rev-vdW-DF2 gives the (100) facet of LaPt2ZnSi (P4/nmm, No. 129) (4.2 Å film) a density of states within about 0.2 eV of the Fermi level of 0.556 states/eV per atom.
LDA predicts that Ba incorporated on the K sublattice (Ba_K) in KBrF4 (I4/mcm, No. 140) (1 in 4) has a net spin moment of the cell of 1 μB and a largest spin moment on one atom of 0.175 μB.
LDA predicts that the (100) facet of Ca6ZnGa (I4/mmm, No. 139) (13.1 Å film) has a work function of 2.88 eV.
r2SCAN+D3(BJ) gives 1T-TiTe2 a lattice constant a of 3.775 Å and a lattice constant c of 6.567 Å. Measurements on it find a = 3.777, c = 6.498 Å (diffraction structure refinement).
vdW-DF2 predicts that a neutral Sr vacancy (V_Sr) in NaSr3TaO6 (R-3c, No. 167) (44-atom cell) has a calculated widest gap near the Fermi level of 3.619 eV and a calculated gap between filled and empty levels of 0.000 eV.
r2SCAN gives the (010) facet of Sb3Te2Se2 (C2/m, No. 12) (10.7 Å film) a density of states within about 0.2 eV of the Fermi level of 0.267 states/eV per atom.
r2SCAN gives the (010) surface of ZrGe (Cmcm) (10.1 Å film) a surface energy of 1.47 J/m².
PBEsol gives the (010) facet of CuAl2Se3I (Cm, No. 8) (3.9 Å film) an electron affinity of 3.68 eV.
N12 predicts that In3Al2Ga2P2As5 (Cm, No. 8) has a hole mass (harmonic mean over directions) of 0.152 m_e, a shear modulus (Hill average) of 38.75 GPa, a Young's modulus (Hill average) of 97.75 GPa, a highest zone-centre vibration of the computed cell of 426.1 cm⁻¹, a Poisson's ratio (Hill average) of 0.261 and a Vickers hardness (empirical estimate) of 5.851 GPa.
optB86b-vdW predicts that the (110) facet of RuIrO4 (I41md, No. 109) (4.5 Å film) has a work function of 5.92 eV.
HSE06 predicts that the (11-20) facet of LiVSe2 (R3m, No. 160) (10.1 Å film) has a calculated band gap of 1.07 eV.
BLYP predicts that Rh substituting for Ru in RuO2 (Pa-3) (1 in 8) has a density of states within about 0.4 eV of the Fermi level of 0.505 states/eV per atom.
r2SCAN+SOC gives the (110) surface of Ru2ZnAl3 (P4/mmm) (8.8 Å film) a density of states within about 0.2 eV of the Fermi level of 0.327 states/eV per atom.
HSE06 gives the (110) facet of Ir4Zn5 (I4/mmm, No. 139) (5.6 Å film) a work function of 5.18 eV.
PBEsol predicts that a neutral Ru-on-Rh antisite defect (Ru_Rh) in RuRh4 (C2/m, No. 12) (30-atom cell, Rh-rich) has a defect formation energy of 0.01 eV.
r2SCAN gives the (001) facet of spinel MnO2 (6.0 Å film) (remark: not the ground state) a surface energy of 1.25 J/m².